Calculated properties

Formula & Symmetry & System & Functional & Result & observed \\
\hline
KLiGa2H8 & R-3 & - & r2SCAN meta-GGA & formation energy from the elements -0.20 eV per atom & - \\
trigonal lutetium oxysulfide (Lu$_2$O$_2$S) & P$\bar{3}$m1 & - & r2SCAN meta-GGA & magnetic moment 0.00 μB per atom & - \\
cubic NaZnN & F$\bar{4}$3m & - & GGA-PBEsol & average volume per atom 12.2 Å³/atom & - \\
monoclinic CuNiO(SO$_4$) & C2/c & - & r2SCAN meta-GGA & formation energy from the elements -1.18 eV per atom & - \\
chalcopyrite cadmium silicon arsenide & - & - & r2SCANh & magnetic moment 0.00 μB per atom & - \\
cubic YCr$_3$Ti$_4$O$_{12}$ & Im$\bar{3}$ & - & r2SCAN+U & theoretical E$_{gap}$ 0.00 eV & - \\
double perovskite cesium sodium iron chloride & Fm$\bar{3}$m & - & r2SCAN+rVV10 & ρ$_{calc}$ 3.43 g/cm^3; energy relative to the most stable decomposition products -8 meV per atom; cohesive energy 3.47 eV per atom & - \\
cubic ScPaF$_8$ & Pm$\bar{3}$m & - & r2SCAN+rVV10 & magnetic moment 0.00 μB per atom & - \\
hexagonal YPtP & P$\bar{6}$m2 & - & r2SCAN meta-GGA & formation energy from the elements -1.52 eV per atom & - \\
orthorhombic sodium hydroxide & - & - & r2SCAN meta-GGA & average volume per atom 10.5 Å³/atom & NaOH (P21/m): volume = 10.98 Å³/atom (diffraction) \\
cubic Rb$_2$SiI$_6$ & Fm$\bar{3}$m & - & HSE06 hybrid DFT & theoretical E$_{gap}$ 0.67 eV & - \\
tetragonal Be$_2$NI & P$\bar{4}$2$_1$m & - & HSE06 hybrid DFT & theoretical E$_{gap}$ 2.02 eV & - \\
orthorhombic PbLaO$_2$Cl & Cmcm & - & r2SCAN+rVV10 & magnetic moment 0.00 μB per atom & - \\
TiPtGa & P63/mmc & - & r2SCAN meta-GGA & magnetic moment 0.00 μB per atom & - \\
Mo2BP & P63/mmc & - & r2SCAN meta-GGA & average volume per atom 12.9 Å³/atom & - \\
triclinic lutetium hydroxide (Lu(OH)$_3$) & P1 & - & r2SCAN+D4 & magnetic moment 0.00 μB per atom & - \\
monoclinic Ce$_2$ZrO$_6$ & P2$_1$/m & - & r2SCAN meta-GGA & theoretical E$_g$^dir 2.15 eV & - \\
Mg3Ti4Nb2N9 & I41/a & - & r2SCAN meta-GGA & bulk modulus B 254 GPa & - \\
hexagonal BaHfCl$_6$ & P6$_3$/m & - & r2SCAN+rVV10 & magnetic moment 0.00 μB per atom & - \\
rhombohedral BiSb$_3$Te$_3$ & R3m & - & r2SCAN+rVV10 & average volume per atom 32.9 Å³/atom & - \\
BiS9 & P321 & no spin & r2SCAN meta-GGA & ρ$_{calc}$ 2.83 g/cm^3; cohesive energy 2.85 eV per atom & - \\
cubic K$_2$CdZnF$_6$ & Fm$\bar{3}$m & - & r2SCAN meta-GGA & formation energy from the elements -2.76 eV per atom & - \\
monoclinic Ra$_2$LaPaO$_6$ & C2/m & - & HSE06 hybrid DFT & theoretical E$_g$^dir 5.20 eV; ρ$_{calc}$ 8.31 g/cm^3 & - \\
NaFeO3 & Fd-3m & - & GGA-PBE & ρ$_{calc}$ 3.67 g/cm^3; energy relative to the most stable decomposition products 120 meV per atom; cohesive energy 4.30 eV per atom; electronic density of states at the Fermi level N(E$_F$) 0.08 per eV per atom & - \\
Sr2FeSiO6 & Fm-3m & - & r2SCAN+U & largest local moment 4.00 Bohr magnetons; magnetization 0.63 T; magnitude of the spin polarization at the Fermi level 100 %; E(lowest non-FM order) − E(FM) 65 meV per magnetic atom & - \\
γ-lithium thiophosphate & - & - & GGA-PBE & formation energy from the elements -0.95 eV per atom & - \\
orthorhombic Fe$_3$GaO$_6$ & Ima2 & - & r2SCAN+U & average volume per atom 10.9 Å³/atom & - \\
Cs2NbTe3 & C2/m & - & GGA-PBE & ρ$_{calc}$ 4.65 g/cm^3; energy relative to the most stable decomposition products -18 meV per atom; cohesive energy 3.41 eV per atom & - \\
hexagonal Na$_3$Bi$_2$(PO$_4$)$_3$ & P6$_3$/m & - & HSEsol & formation energy from the elements -2.13 eV per atom & - \\
hexagonal yttrium oxide & P$\bar{3}$m1 & - & HSE06 hybrid DFT & theoretical E$_{gap}$ 5.75 eV & Y2O3 (cubic, Ia-3): band gap = 5.6 eV \\
cubic rubidium selenide & - & - & r2SCAN+rVV10 & bulk modulus B 16 GPa & - \\
monoclinic Li$_2$Fe$_2$O$_5$ & C2/m & - & r2SCAN+U & formation energy from the elements -1.64 eV per atom & - \\